Calculated properties

MoW2O9 (Cmmm, no. 65), (100) biaxial strain, ε = +1.6% by DFT (PBE) -> volume 15.8 Å³/atom
AlSb (R-3m, no. 166), pressurized to 8 GPa by DFT-LDA -> density of states within about 0.2 eV of the Fermi level 0.483 states/eV per atom, mean Fermi velocity 14.60 10⁵ m/s
ordered CdSe0.2Te0.8 (R3m, no. 160), (0001) biaxial strain, ε = +1.6% by DFT (PBE) -> calculated smallest direct gap 0.352 eV; vs expt.: unstrained CdSe0.2Te0.8 (alloy, F-43m): band gap = 1.43 eV (photoluminescence)
trigonal Te (P3221), +1.6% biaxial strain in the (0001) plane by PET-MAD-S 1.6+D3(BJ) (machine-learned potential) (remark: without LO-TO splitting) -> highest zone-center phonon frequency 137 cm-1; vs expt.: unstrained Te (hexagonal (trigonal) tellurium, P3121): highest zone-centre phonon = 141.1 cm⁻¹ (Raman)